Crystal & Space group & System & Method & Result & expt. \\
\hline
gamma-Ni$_3$Mo & - & ε$_{biax}$ = +2.4% in the (001) plane & EAM (force field) & volume 12 Å³ per atom & unstrained Ni3Mo (Pmmn): volume 11.90 Å³/atom (diffraction) \\
MoAlN$_2$ & Pmma, orthorhombic & - & SCAN & density of states within about 0.2 eV of the Fermi level 0.371 states/eV per atom & - \\